DFT results

α-SeBr, at 8 GPa / r²SCAN / electron band mass 0.42 m_0
GaAlPBi (P1, No. 1) / LDA (remark: doubtful: it includes the strain energy of another functional's geometry) / total-energy difference E − E(ordered Pmm2) 9.820 meV atom⁻¹
W (Im-3m) / AM05 / atomic volume 15.7 Å^3/atom [measured: volume 15.85 Å³/atom (diffraction)]
GeSi5N8 (I-4) / GGA-PBE / ε(0) 9.8
skutterudite RhSb3 / SCAN / atomic volume 24.8 Å^3/atom [measured: volume 24.59 Å³/atom (diffraction)]
V2SbTe2 (P63/mmc) / rev-vdW-DF2 / density 6.823 g cm⁻³ / average nearest-neighbor distance ⟨d_NN⟩ 2.701 Å / lattice parameter a 3.741 Å / cell parameter along the c axis 19.23 Å / average distance from the V site to its 7 nearest neighbors 2.802 Å
wurtzite BN, +3.38% shear strain between [1-100] and [11-20] / HSE / calculated band gap 6.50 eV [measured: unstrained BN (hexagonal, P63/mmc): band gap 5.8 eV (298 K)]
ScTaO4 (I-4m2, No. 119) / GGA-PBE / reciprocal of the direction-averaged inverse hole effective mass 2.118 m_0
KAg2PS4 (I-42m) / B3LYP / calculated band gap 2.62 eV [measured: band gap 2.92 eV (powder, optical absorption edge)]
TlPbI3 (Pm-3m), at 4 GPa / rVV10 / atomic volume 42.8 Å^3/atom [measured: TlPbI3 (Cmcm) at ambient pressure: volume 40.81 Å³/atom (diffraction)]
GaAlAs2 (P3m1), at 1.5 GPa / GGA-PBE / electron band mass 0.07 m_0
WO3 (P-421m, No. 113) / GGA-PBE / atomic volume 14.3 Å^3/atom [measured: WO3 (P21/c): volume 13.24 Å³/atom (diffraction)]
CaZnAsI (Pmm2, No. 25) / GGA-PBEsol / heat of formation -0.71 eV per atom
Ba2YPaO6 (Fm-3m, No. 225), at 5 GPa / GGA-PBEsol / atomic volume 16.1 Å^3/atom
GeSi2 (Cm), +1.5% uniaxial strain along [001], other dimensions held / GGA-PBE / calculated band gap 0.39 eV
BiInSe3, sheet, +3% biaxial strain in its plane / GGA-PBEsol (remark: without LO-TO splitting) / highest phonon wavenumber at q = 0 (without LO–TO splitting) 183 cm⁻¹